Computed values

BN (space group F-43m), at 4.5 GPa by r2SCAN+D3(BJ) -> volume 6 Å³/atom; vs measured: BN (F-43m) at ambient pressure: volume 5.91 Å³/atom (diffraction)
GaAl2NSb2 (space group Imm2) by GGA-PBE -> volume 22 Å³/atom
CuZr2 (space group C2/m), -1.2% biaxial strain in the (010) plane by PET-OMAD-S (machine-learned potential) -> volume 19 Å³/atom; vs measured: unstrained CuZr2 (I4/mmm): volume 19.33 Å³/atom (diffraction)
MgAlCH (space group P4/mmm), -1.5% uniaxial strain along [110] by r²SCAN -> volume 10 Å³/atom
GeHf2O6 (space group C2), +1.2% biaxial strain in the (100) plane by GGA-PBE -> volume 22 Å³/atom
ordered Hf0.5Ti0.5O2 (space group P-42_1m) by PET-OMat-S (machine-learned potential) -> volume 12 Å³/atom
CaMgF4 (space group Cmmm) by GGA-PBE -> volume 14 Å³/atom
NaCl, at 2 GPa by PET-OMat-S (machine-learned potential) -> volume 21 Å³/atom; vs measured: NaCl (Fm-3m) at ambient pressure: volume 22.43 Å³/atom (298 K, diffraction)
VMoN2 (space group P-6m2), +2% biaxial strain in the (0001) plane by LDA -> volume 9 Å³/atom
rhombohedral Sb by vdW-DF2 (remark: doubtful: it relaxed to a cell whose proportions differ from the given one's by over 8%) -> volume 38 Å³/atom; vs measured: volume 30.20 Å³/atom (diffraction)
cubic GeS (space group Fm-3m) by GGA-PBEsol -> volume 20 Å³/atom; vs measured: GeS (Pnma): volume 20.48 Å³/atom (diffraction)
Ni2Si (space group Fm-3m) by r²SCAN -> volume 12 Å³/atom; vs measured: Ni2Si (P63/mmc): volume 10.22 Å³/atom (diffraction)